* FeIr2Sn3 [Cmmm], in the FeCo2Sn3 lattice: PBE total magnetic moment per atom 0.33 μB/atom
* Ta3Zr2C3Si2 [R3m]: PET-OMAD-S (machine-learned potential) bulk modulus B_0 183 GPa
* Au3Ag3Sn2 [P-6m2]: MACE-MPA-0 (machine-learned potential) frequency of the lowest Γ-point optical mode (negative values denote imaginary frequencies) 28.64 1/cm
* PbSnHfTiO6 [F-43m]: SCAN harmonic mean of the directional hole effective masses 0.429 m0
* CaHgAsI [Pmm2]: PBEsol bulk modulus B_0 19 GPa
* KMnP [P4/nmm], (001) biaxial strain, ε = +3%: PBE (remark: not the ground state) unit-cell edge length a 3.908 angstrom, unit-cell parameter c 10.48 angstrom, density ρ 2.594 g/cm^3, average distance from each atom to its closest neighbor 2.637 angstrom, d_min(Mn–first shell) 2.288 angstrom, longest Mn–neighbour distance in the first coordination sphere 2.288 angstrom [measured: unstrained KMnP (P4/nmm): a = 4.25 Å (295 K, neutron powder diffraction)]
* PdCoB2 [P2_1/m]: SCAN electronic density of states near the Fermi level (within about 0.2 eV) 0.458 states/eV per atom
* W6ZnSiTe6 [P-6]: PET-OMAD-S (machine-learned potential) frequency of the lowest Γ-point optical mode (negative values denote imaginary frequencies) -120.1 1/cm
* KLuS2 [R-3m]: PBE frequency of the lowest Γ-point optical mode (negative values denote imaginary frequencies) 93.87 1/cm
* CrMoO6 [P4mm]: PET-OMAD-S (machine-learned potential) (remark: without LO-TO splitting) highest Γ-point phonon frequency 1047 1/cm
* Pd2Si [P63/mmc], at 3 GPa: r2SCAN electronic density of states near the Fermi level (within about 0.2 eV) 0.416 states/eV per atom
* PtS2 [P-3m1], (0001) biaxial strain, ε = +1%: PBE+D3(BJ) frequency of the lowest Γ-point optical mode (negative values denote imaginary frequencies) 284.8 1/cm